Calculated properties

compound  space group  system  method  result  experimental value
L21 VCo<sub>2</sub>Ga  -  Zn incorporated on the Co sublattice (Zn<sub>Co</sub>), 1 out of 16  r2SCAN  density of states within about 0.4 eV of the Fermi energy 0.392 states/eV per atom; spin polarisation near the Fermi level 48.29 %; total spin magnetic moment of the cell 15.07 μ_B; maximum local spin moment 1.212 μ_B  -
Cd1 Cu2 Se1 Sn1 Te3  Cm  Co incorporated on the Cu sublattice (CoCu), 1 out of 8  PBEsol  density of states within about 0.4 eV of the Fermi energy 0.214 states/eV per atom; spin polarisation near the Fermi level -34.34 %; total spin magnetic moment of the cell 2.091 μ_B; maximum local spin moment 1.609 μ_B  -
MnCu4In  P63mc  -  HSE06  density of states within about 0.4 eV of the Fermi energy 0.227 states/eV per atom; spin polarisation near the Fermi level 14.46 %; maximum local spin moment 4.504 μ_B  ordered moment = 4.5 μB (for Mn, at 22 K, by neutron diffraction)
Nb<sub>2</sub>AlC MAX phase  P6<sub>3</sub>/mmc  Mo incorporated on the Al sublattice (MoAl), 1 out of 8  HSE12s  density of states within about 0.4 eV of the Fermi energy 0.355 states/eV per atom  -